DFT results

We ran PET-OMat-S (machine-learned potential) on a (110) slab of CuScSe2 in I-42d (film thickness 6.0 Å) and found that its surface energy is 0.32 J m-2.
When a (11-20) slab of SrCdZnAs2 in P3m1 (film thickness 4.3 Å) is calculated with GGA-PBE (remark: doubtful: it includes the strain energy of another functional's geometry), the surface energy is 0.50 J m-2.
We ran GGA-PBEsol on the (100) surface of Cu2NI in C2 (9.3 Å film) and found that its surface energy is 0.34 J m-2.
When the (111) surface of TiAg3 in Pm-3m (9.4 Å film) is calculated with LDA (remark: doubtful: it includes the strain energy of another functional's geometry), the surface energy is 1.34 J m-2.
We ran rigid-ion Morse (force field) on a (111) slab of cuprite (cuprous oxide) (film thickness 9.7 Å) and found that its surface energy is 0.72 J m-2.
When a (111) slab of face-centered cubic rhodium (film thickness 19.7 Å) is calculated with revPBE (remark: doubtful: it includes the strain energy of another functional's geometry), the surface energy is 1.81 J m-2.
We ran GGA-PBEsol on the (0001) surface of 4H-Ag in P63/mmc (16.5 Å film) and found that its surface energy is 0.99 J m-2. In the lab, Ag (Fm-3m) shows a mean surface energy of 1.14 J/m².
We ran PET-OMAD-S (machine-learned potential) on a (110) slab of rock-salt scandium nitride (film thickness 11.1 Å) and found that its surface energy is 2.94 J m-2.
We ran r²SCAN on a (001) slab of FeB-type hafnium monosilicide (film thickness 13.0 Å) (remark: doubtful: it includes the strain energy of another functional's geometry) and found that its surface energy is 2.51 J m-2.
When the (0001) surface of alpha-Ga2O3 in R-3c (6.8 Å film) is calculated with PET-MAD-S 1.6 (machine-learned potential), the surface energy is 1.14 J m-2.
When a (11-20) slab of ordered In0.5Ga0.5Sb in P3m1 (film thickness 8.9 Å) is calculated with PET-OMAD-S (machine-learned potential), the surface energy is 0.39 J m-2.
We ran SevenNet-l3i5 (machine-learned potential) on a (110) slab of Heusler NbRu2Al (film thickness 8.6 Å) and found that its surface energy is 2.25 J m-2.
When a (11-20) slab of Co2AlSi2 in P-3m1 (film thickness 5.8 Å) is calculated with MACE-MPA-0 (machine-learned potential), the surface energy is 1.58 J m-2.
We ran GGA-PBE on a (100) slab of GaAl2P3 in I-4m2 (film thickness 3.9 Å) and found that its surface energy is 0.67 J m-2.
When a (111) slab of fluorite-type platinum dialuminide (film thickness 10.2 Å) is calculated with PET-OMAD-S (machine-learned potential), the surface energy is 1.20 J m-2.
We ran revPBE+D3(BJ) on a (11-20) slab of ordered Ga0.5Al0.5P in P3m1 (film thickness 7.8 Å) (remark: doubtful: it includes the strain energy of another functional's geometry) and found that its surface energy is 1.09 J m-2.
We ran r²SCAN on a (010) slab of TiPdSi2 in Pmn2_1 (film thickness 11.4 Å) (remark: doubtful: it includes the strain energy of another functional's geometry) and found that its surface energy is 0.81 J m-2.
We ran PW91 on the (001) surface of Na in Pm-3n (7.5 Å film) (remark: doubtful: it includes the strain energy of another functional's geometry) and found that its surface energy is 0.21 J m-2. Experimentally, Na (Im-3m) has a mean surface energy of 0.234 J/m² (estimated from the liquid's surface energy at the melting point).
We ran GGA-PBEsol on the (11-20) surface of MgSiN2 in P3m1 (7.7 Å film) and found that its surface energy is 1.04 J m-2.
We ran RPBE on a (110) slab of TiSnS4 in Imma (film thickness 12.5 Å) (remark: doubtful: it includes the strain energy of another functional's geometry) and found that its surface energy is 0.09 J m-2.
When a (0001) slab of hexagonal Mn3Ga (film thickness 6.3 Å) is calculated with MACE-MPA-0 (machine-learned potential) (remark: not the ground state), the surface energy is 1.81 J m-2.
When the (001) surface of TaNb2C3 in I4/mmm (13.5 Å film) is calculated with GGA-PBE, the surface energy is 1.44 J m-2.
When a (100) slab of Ga2AlP3 in I-4m2 (film thickness 5.8 Å) is calculated with MACE-MPA-0 (machine-learned potential), the surface energy is 0.77 J m-2.
When a (001) slab of β-iron monoboride (film thickness 8.0 Å) is calculated with LDA (remark: doubtful: it includes the strain energy of another functional's geometry), the surface energy is 3.76 J m-2.
We ran GGA-PBE on a (100) slab of ordered PdGe0.5Si0.5 in Pmn2_1 (film thickness 5.2 Å) (remark: doubtful: it includes the strain energy of another functional's geometry) and found that its surface energy is 1.23 J m-2.
We ran GGA-PBEsol on a (11-20) slab of ordered Hf0.5Ti0.5N in P-6m2 (film thickness 7.6 Å) and found that its surface energy is 2.94 J m-2.
We ran GGA-PBE on the (110) surface of α-MoSi2 in I4/mmm (9.1 Å film) and found that its surface energy is 2.14 J m-2.
We ran LDA on a (11-20) slab of ordered Sc0.5Al0.5N in P3m1 (film thickness 6.7 Å) (remark: doubtful: it includes the strain energy of another functional's geometry) and found that its surface energy is 1.73 J m-2.
When a (100) slab of SrCu2O3 in Pmmn (film thickness 5.9 Å) is calculated with GGA-PBEsol, the surface energy is 0.95 J m-2.
When the (010) surface of Pb5S4Te in C2/m (4.3 Å film) is calculated with PET-OMat-S (machine-learned potential), the surface energy is 0.16 J m-2.
When a (100) slab of CoNiSi in Pnma (film thickness 7.4 Å) is calculated with PET-OMat-S (machine-learned potential), the surface energy is 2.14 J m-2.
When the (111) surface of bcc Fe in Im-3m (10.5 Å film) is calculated with GGA-PBEsol, the surface energy is 3.19 J m-2. In the lab, Fe (α (bcc), Im-3m) shows a mean surface energy of 2.2 J/m².